First-principles data

Compound & Symmetry & experimental value & Functional & Remark & Heat of formation [eV atom⁻¹] \\
\hline
Ca6Mg2N & Fm-3m & - & DFT-HSE06 & doubtful: it includes the strain energy of another functional's geometry & -0.29 \\
Sc$_4$AlN$_3$ & P6$_3$/mmc & - & DFT (LDA) & doubtful: it includes the strain energy of another functional's geometry & -1.92 \\
W$_3$SeS & Cmcm & - & TPSS & doubtful: it includes the strain energy of another functional's geometry & 0.06 \\
AgBC4P4 & P-43m & - & DFT-HSE06 & - & 1.00 \\
HfNbCSn & P6$_3$mc & - & mBEEF & doubtful: it includes the strain energy of another functional's geometry & -0.65 \\
Co2Ni3Cu2 & I4mm & - & SOGGA & doubtful: it includes the strain energy of another functional's geometry & 0.03 \\
AlZn$_2$SbO$_6$ & R3 & - & DFT-PBEsol & - & -1.90 \\
D024 ZrPd$_3$ & - & formation enthalpy = -337.6 kJ/mol (powder, direct synthesis calorimetry) & PET-OMAD-S (machine-learned potential) & - & -0.85 \\